Simulation summary

* AlSc2N3 [Immm]: PET-OMat-S (machine-learned potential) (remark: without LO-TO splitting) top zone-centre optical mode 613 cm⁻¹
* BaCd₂P₂ [P3̄m1, no. 164], (112̄0)-plane biaxial strain: -0.5%: DFT (PBE) (remark: without LO-TO splitting) top zone-centre optical mode 247 cm⁻¹; vs measured: unstrained BaCd2P2 (P-3m1): highest zone-centre phonon = 262 cm⁻¹ (powder, Raman)
* Li₂BiNbO₆ [Amm2, no. 38]: SevenNet-0 (machine-learned potential) (remark: without LO-TO splitting) top zone-centre optical mode 842 cm⁻¹
* rock-salt TaC: PET-OMAD-S (machine-learned potential) (remark: without LO-TO splitting) top zone-centre optical mode 563 cm⁻¹
* RbPb2PBr2 [P-6m2]: DFT (PBE) (remark: without LO-TO splitting) top zone-centre optical mode 200 cm⁻¹
* rutile SnO₂, (001)-plane biaxial strain: -3%: RPBE (remark: without LO-TO splitting) top zone-centre optical mode 749 cm⁻¹; vs measured: unstrained SnO2 (rutile, P42/mnm): highest zone-centre phonon = 777 cm⁻¹ (single crystal, B2g mode)
* Co₃AlSnS₂ [R3̄m, no. 166]: PET-OMat-S (machine-learned potential) (remark: without LO-TO splitting) top zone-centre optical mode 437 cm⁻¹
* ZnHfP2 [R3m], at 1 GPa: DFT (PBE) (remark: without LO-TO splitting) top zone-centre optical mode 366 cm⁻¹
* cubic diamond (C), -3% uniaxial strain parallel to [001]: LCBOP (force field) (remark: without LO-TO splitting) top zone-centre optical mode 1261 cm⁻¹; vs measured: unstrained C (diamond, Fd-3m): highest zone-centre phonon = 1332 cm⁻¹ (single crystal, T2g, Raman)
* Al₂NP [R3m, no. 160]: MACE-MPA-0+D3(BJ) (machine-learned potential) (remark: without LO-TO splitting) top zone-centre optical mode 719 cm⁻¹
* InS [P6₃/mmc, no. 194]: MACE-MPA-0+D3(BJ) (machine-learned potential) (remark: without LO-TO splitting) top zone-centre optical mode 303 cm⁻¹; vs measured: InS (Pnnm): highest zone-centre phonon = 317.6 cm⁻¹ (single crystal, 300 K, Raman scattering)
* matlockite-type PbFBr, lattice parameters set to PbFCl values: DFT (PBE) (remark: without LO-TO splitting) top zone-centre optical mode 270 cm⁻¹
* TiGe [F4̄3m, no. 216]: r2SCAN meta-GGA (remark: without LO-TO splitting) top zone-centre optical mode 260 cm⁻¹
* Sc₃InN₄ [R3̄m, no. 166]: DFT (PBEsol) (remark: without LO-TO splitting) top zone-centre optical mode 634 cm⁻¹
* AlCl₃ [C2/m, no. 12], pressure: 2 GPa: PBE+D3(BJ) (remark: without LO-TO splitting) top zone-centre optical mode 448 cm⁻¹
* ZrTiN₂ [P4/mmm, no. 123]: MACE-MPA-0 (machine-learned potential) (remark: without LO-TO splitting) top zone-centre optical mode 510 cm⁻¹